{"formula": "Ta₂S₅", "sg": "Cmmm", "xc": "PBEsol", "V/N [Å³/atom]": 23.8}
{"formula": "delta-TiH₂", "measured": "formation enthalpy -130.3 kJ/mol (reaction calorimetry with H2 gas at 323 K)", "xc": "PBEsol", "formation enthalpy [eV per atom]": -0.59}
{"formula": "gamma-TiH", "sg": "P4₂/mmc", "case": "+2.4% biaxial strain in the (001) plane", "xc": "MACE-MPA-0 (machine-learned potential)", "strain-induced change in total energy [meV/atom]": 3.192, "mean in-plane stress σ∥ (positive = tensile) [GPa]": 2.062}
{"formula": "SbNbC₂", "case": "free-standing 2D crystal", "xc": "GLLB-SC", "calculated lowest direct bandgap [eV]": 2.298}
{"formula": "delafossite CuAlO₂", "sg": "R3̄m", "case": "-2.4% biaxial strain in the (0001) plane", "xc": "PET-OMAD-S (machine-learned potential)", "strain-induced change in total energy [meV/atom]": 13.18, "mean in-plane stress σ∥ (positive = tensile) [GPa]": -9.318}
{"formula": "La₂FeMnO₆", "sg": "Fm3̄m", "xc": "LDA", "c44 [GPa]": 93.18, "largest atomic spin magnetic moment [Bohr magnetons]": 2.447}
{"formula": "PbGeSe₂", "sg": "P4/mmm", "xc": "PBE", "V/N [Å³/atom]": 26.6}
{"formula": "ordered Sn₀.₂Ge₀.₈Se", "sg": "Cm", "xc": "SCAN", "V/N [Å³/atom]": 24.0}